Calculated properties

| Formula | Space group | System | Theory | Result | measured |
|---|---|---|---|---|---|
| NiTiGeO5 | Cc | - | r2SCAN+U | V/N 10.1 Å^3/atom | - |
| WOs (011) | Pmma | - | DFT (r2SCAN) | surface energy σ 2.93 J m⁻² | - |
| Zn2SeS | P-42c | - | r2SCAN+rVV10 | V/N 20.8 Å^3/atom | - |
| HfSi2N4 | C2/c | - | DFT (r2SCAN) | V/N 11.1 Å^3/atom | - |
| RuTa3S8 | Imm2 | - | optB86b-vdW | computed Eg 0.00 eV | - |
| K3TlTi2Nb2Te8 | P-3m1 | - | DFT (r2SCAN) | V/N 29.1 Å^3/atom | - |
| Ti2NbSn (102) | P42/mmc | - | DFT (r2SCAN) | surface energy σ 1.81 J m⁻² | - |
| InVO3 | C2 | - | r2SCAN+U | calculated density 6.04 g/cm^3; energy relative to the most stable decomposition products 29 meV/atom | - |
| TcNiSi2 | P21/m | - | DFT (r2SCAN) | V/N 13.1 Å^3/atom | - |
| ordered ThTe0.5S0.5 | P63/mmc | compare: mixture | DFT (LDA) | V0 (LDA) 26.13 Å^3/atom; E_form calculated within the LDA -1.546 eV/atom | - |
| ordered In0.25Al0.75As | P-43m | - | hybrid DFT (HSE06) | computed minimum direct band gap 2.18 eV | - |
| chalcopyrite silver aluminium sulfide | I-42d | - | r2SCANh | computed minimum direct band gap 3.20 eV; computed SOC-corrected band gap 3.17 eV; calculated density 3.89 g/cm^3; energy relative to the most stable decomposition products -87 meV/atom | band gap = 3.13 eV (single crystal, room-temperature gap), band gap = 3.13 eV (chalcopyrite), density = 3.94 g/cm³ (chalcopyrite) |